Computed values

GW (G0W0 from r2SCAN) gives the (11-20) surface of KBiSe2 [R3m] (4.2 Å film) a calculated energy gap of 4.17 eV. In experiments on KBiSe2 (R-3m), the optical gap is 1.09 eV (at room temperature, by diffuse reflectance, on a powder). GGA-PBEsol gives a substitutional iodine impurity at the bromine site (site 2 of 2) in AsBr2Pb4Sb [P2/m] (sublattice concentration 1/8) a calculated energy of the lowest unoccupied state relative to the highest occupied state of 0.000 eV.